Calculated properties

Within HSEsol, Li₂BaSiSe₄ [P3₁21, trigonal] is found to have a volume per atom of 25.1 A^3/atom.
Cs₂LiGaF₆ [P3̄m1, trigonal] was studied in PBE, where its volume per atom equals 18.2 A^3/atom. In experiments on Cs2LiGaF6 (P-3m1), the volume is 17.20 Å³/atom (diffraction).